Simulation summary

[rVV10] AlB2Ga2Sb5 (#160): E_form = 0.24 eV per atom
[SevenNet-0 (machine-learned potential)] ThNF (R-3m), +1.5% biaxial strain in the (0001) plane: wavenumber of the lowest-lying optical phonon at the Brillouin zone centre (negative if imaginary) = 79.78 cm^-1
[EAM (force field)] Pd-Ni compound Pd2Ni (#139), +1% uniaxial deformation along [001]: volume per atom = 13.7 Å³ per atom
[DFT-r2SCAN] lanthanum nickel aluminum germanide LaNiAl4Ge2 (#166), +2% equibiaxial strain in (0001): volume per atom = 20.1 Å³ per atom
[OFR2] TaWV2Ge2 (P4mm): average DOS within approximately ±0.2 eV of the Fermi level = 0.688 states/eV per atom
[DFT-r2SCAN] Zr-Ga-In-Al compound ZrGaInAl (#47): volume per atom = 18.9 Å³ per atom
[DFT-HSE06] AsNa3S4 (#31): volume per atom = 27.3 Å³ per atom
[DFT-r2SCAN] tantalum vanadium carbide TaVC2 (#123): volume per atom = 10.2 Å³ per atom
[DFT-PBEsol] YVO4 (Cmcm): volume per atom = 14.8 Å³ per atom; vs lab value: YVO4 (I41/amd): volume = 13.28 Å³/atom (diffraction)
[DFT-r2SCAN] GaIn4Sb3Te3 (#25) (remark: doubtful: the gap is so narrow that the bands may be inverted): hole effective mass (harmonic mean over directions) = 0.266 m₀
[DFT-HSE06] lead magnesium tin telluride Pb2MgSnTe4 (#160): calculated band gap E_g = 0.61 eV
[optB86b-vdW+U] Pb2CuO2F2 (I4/mmm): average DOS within approximately ±0.2 eV of the Fermi level = 0.119 states/eV per atom